O6 Sn1 Sr2 Ti1 (space group P4/mmm)
functional: TPSS
volume: 12.9 Å³/atom

strontium monoxide (space group P63/mmc), started as P63/mmc
functional: rigid-ion Morse (force field)
E − E_rocksalt: 152.3 meV atom⁻¹

Ba2 O6 Sn1 Zr1 (space group P4/mmm)
functional: optB88-vdW
calculated lowest direct band-gap energy E_dir: 2.411 eV
measured: BaZr0.5Sn0.5O3 (alloy, Pm-3m): band gap 4.2 eV (UV-vis diffuse reflectance at room temperature)

Al4 N3 P1 (space group Pm)
functional: optB88-vdW
average electron effective mass: 0.25 mₑ

Cd1 Mn1 Te2 (space group Cm), +1.5% shear strain between [100] and [010]
functional: rSCAN
calculated band-gap energy: 1.59 eV
measured: unstrained Cd1 Mn1 Te2 (alloy, F-43m): band gap 2.1 eV (293 K, optical absorption edge)

Al8 Cu1 Mo2 Ni1 (space group P4/mmm)
functional: SevenNet-l3i5 (machine-learned potential)
E_f: -0.24 eV atom⁻¹

InGaAlP3 (space group P3m1)
functional: GFN1-xTB (tight binding)
lowest optical phonon frequency at Γ (imaginary shown as negative): 50.02 cm^-1

Cd1 Hg1 Mg4 O6 (space group P2/m)
functional: PBEsol
remark: doubtful
hole effective mass (harmonic mean over directions): 1.053 mₑ

cubic lanthanum aluminum oxide, +2.4% biaxial strain in the (111) plane
functional: PBEsol
volume: 11.1 Å³/atom
measured: unstrained LaAlO3 (Pm-3m): volume 11.08 Å³/atom (diffraction)

Cd2 Hg1 Se1 Te2 (space group Imm2), on the lattice of HgZn2SeTe2
functional: PBEsol
⟨dNN⟩: 2.611 Å
mean bond length between the Cd site and its 4 nearest neighbours: 2.640 Å

HgCuAs (space group P4/nmm), at 3 GPa
functional: r²SCAN
density of states within about 0.2 eV of the Fermi energy: 0.310 states/eV per atom

γ-TiCu (space group P4/nmm), at 20 GPa
functional: PBEsol
density of states within about 0.2 eV of the Fermi energy: 0.537 states/eV per atom
average band velocity magnitude at EF: 4.251 10⁵ m/s

Nb1 Te4 W1, two-dimensional crystal, -1.5% biaxial strain in its plane
functional: r²SCAN
vacuum work function: 5.04 eV

V6FeAu (space group Pm-3)
functional: MS2
density of states within about 0.2 eV of the Fermi energy: 0.992 states/eV per atom

Ni (space group Fm-3m)
functional: PBE
remark: doubtful: the average over energy may be far from the value at the Fermi level itself, and can even change the other way
density of states within about 0.4 eV of the Fermi energy: 2.158 states/eV per atom

LaYO3 (space group P3m1)
functional: HSE06@PBE
calculated lowest direct band-gap energy E_dir: 6.269 eV

NiAl (space group R-3m), +1.6% biaxial strain in the (0001) plane, other dimensions held
functional: PBE
⟨dNN⟩: 2.525 Å
shortest Al–neighbor distance in the first coordination shell: 2.525 Å
longest Al–neighbour distance in the first coordination sphere: 2.775 Å

Pb1 Se5 Sn4 (space group I4/mmm), -1.2% biaxial strain in the (001) plane
functional: PET-MAD-S 1.6 (machine-learned potential)
volume: 27.3 Å³/atom

Sn2S3Se (space group Imm2), +2.4% uniaxial strain along [100]
functional: r²SCAN
unit-cell parameter a: 7.603 Å
unit-cell edge length b: 7.526 Å
c: 10.43 Å
crystal density: 4.592 g/cm³
⟨dNN⟩: 2.592 Å
shortest Sn–neighbor distance in the first coordination shell: 2.565 Å

Ga5 In1 Se6 (space group Cm)
functional: r2SCAN+D3(BJ)
volume: 25.3 Å³/atom

calcite-type iron(III) borate, spins ferromagnetic
functional: r²SCAN
E_f: -2.10 eV atom⁻¹

SnSiO4 (space group Cmmm), +1.6% uniaxial strain along [100]
functional: GW (G₀W₀@PBE)
calculated band-gap energy: 3.97 eV

Ag1 Al1 Ni2 (space group F-43m), at 12 GPa
functional: LDA
density of states within about 0.2 eV of the Fermi energy: 0.519 states/eV per atom
average band velocity magnitude at EF: 6.093 10⁵ m/s

LuSi2NbO8 (space group I-4m2), +2.4% biaxial strain in the (100) plane
functional: MACE-MPA-0 (machine-learned potential)
volume: 11.6 Å³/atom

ThNi2 (space group Fd-3m)
functional: AM05
K0: 144 GPa

Hf3 O8 W1 (space group Pmmm)
functional: r²SCAN
remark: doubtful
density of states within about 0.4 eV of the Fermi energy: 0.391 states/eV per atom

ordered Nb0.5Ta0.5C (space group R3m)
functional: PET-OMAD-S (machine-learned potential)
volume: 13.8 Å³/atom

gallium monoarsenide (space group P63/mmc)
functional: PET-OMat-S (machine-learned potential)
E_f: 0.00 eV atom⁻¹
measured: GaAs (F-43m): formation enthalpy -17 kcal/mol, or -0.369 eV/atom (298 K)

YCuOS (space group Pmm2), +2.4% biaxial strain in the (001) plane, other dimensions held
functional: MACE-MPA-0 (machine-learned potential)
E_strain: 14.82 meV atom⁻¹
avg. in-plane stress (+ = tension): 5.479 GPa

Cr1 Mo1 P4 Ta2 (space group Pm)
functional: PET-OMat-S (machine-learned potential)
lowest optical phonon frequency at Γ (imaginary shown as negative): 105.9 cm^-1

Pd3Cu3Sn2 (space group R-3m)
functional: PBEsol
density of states within about 0.2 eV of the Fermi energy: 0.351 states/eV per atom

Cr1 O6 Pb2 Ti1 (space group P4/mmm), on the lattice of Ca2TiCrO6
functional: PBE
calculated band-gap energy: 0.00 eV